Computed values

Q: What does r2SCAN meta-GGA give for the ordered Cd0.5Zn0.5Te(11-20) surface in P3m1 (thickness t = 8.8 Å)?
A: The mean nearest-neighbour distance is 2.656 Å, the z_max − z_min of the slab's atomic positions is 7.445 Å and the closest atom–atom distance is 2.577 Å.

Task: estimate the DFT (PBEsol) result for K6 Nb1 Sb1 Se8 in R3.
Answer: electron effective mass m* 0.49 m₀

Q: What does r2SCAN meta-GGA give for the (111) surface of K2PdCl6 in Fm-3m (11.5 Å film) (remark: doubtful: it includes the strain energy of another functional's geometry)?
A: The surface formation energy is 0.10 J/m².

Q: What does DFT (PBEsol) give for indium replacing tin (next to 6 Te) in Ge1 Se1 Sn2 Te2 in P3m1 (12.5% In substitution)?
A: The lattice parameter a is 4.250 Å, the cell parameter along the c axis is 10.59 Å, the mean distance between the dopant and its 6 nearest neighbours is 3.126 Å and the relative change in mean atomic volume is -1.014 %.

Task: estimate the revTPSS result for sulfur replacing nitrogen (site 1 of 2) in β-silicon nitride (on 1 of 16 sublattice sites) (remark: doubtful: it includes the strain energy of another functional's geometry).
Answer: energy of substitution 5.60 eV

Task: estimate the PET-OMAD-S (machine-learned potential) result for N1 Nb1 Ta1 in P3m1.
Answer: average volume per atom 13.2 Å3/atom

Task: estimate the AM05 result for the In5 Mg1(10-10) surface in P-62m (thickness t = 10.1 Å) (remark: doubtful: it includes the strain energy of another functional's geometry).
Answer: surface formation energy 0.45 J/m²

Q: What does DFT (PBE) give for the (110) surface of InGa2As3 in Cmc21 (12.0 Å film)?
A: The ionization energy is 4.96 eV.

Q: What does DFT (PBE) give for the C3 Ta2 V1(001) surface in Immm (thickness t = 18.5 Å)?
A: The density of states N(E) averaged over approximately E_F ± 0.2 eV is 0.514 states/eV per atom.

Q: What does DFT (PBEsol) give for chlorine replacing sulfur (6-fold site) in a sheet of Bi2 Ge1 S2 Te2 (on 1 of 8 sublattice sites)?
A: The lattice parameter a is 4.113 Å, the thickness d from the bottommost to the topmost atom is 10.52 Å, the mean distance between the dopant and its 6 nearest neighbours is 3.066 Å and the per-atom area change ΔA/A_0 is 1.115 %.

Q: What does r2SCAN meta-GGA give for Ag1 Cl6 Cs1 In1 K1 in F-43m (remark: doubtful)?
A: The direction-averaged hole mass m_h (harmonic mean) is 0.690 m₀.

Task: estimate the PET-OMat-S (machine-learned potential) result for neutral interstitial krypton in ordered Ge0.5Si2.5N4 in Pm (supercell size: 28 atoms, reference: pure elements).
Answer: E_f 4.33 eV

Task: estimate the DFT (PBE) result for zirconium replacing scandium in cubic Laves phase ScCo2 (25% Zr substitution).
Answer: density of states N(E) averaged over approximately E_F ± 0.4 eV 1.220 states/eV per atom, spin polarisation in the vicinity of the Fermi level -40.05 %, net spin magnetisation per cell 6.319 Bohr magnetons and largest local spin magnetic moment μ_spin 0.992 Bohr magnetons

Q: What does rSCAN give for BC8 germanium?
A: The density of states N(E) averaged over approximately E_F ± 0.2 eV is 0.154 states/eV per atom.

Q: What does DFT (PBEsol) give for the (11-20) surface of TaWN2 in P-6m2 (5.8 Å film) (remark: doubtful: it includes the strain energy of another functional's geometry)?
A: The surface formation energy is 2.58 J/m².

Task: estimate the DFT (PBEsol) result for calcite-type cadmium carbonate.
Answer: average volume per atom 11.5 Å3/atom
Experimentally, it has a volume of 11.39 Å³/atom (diffraction).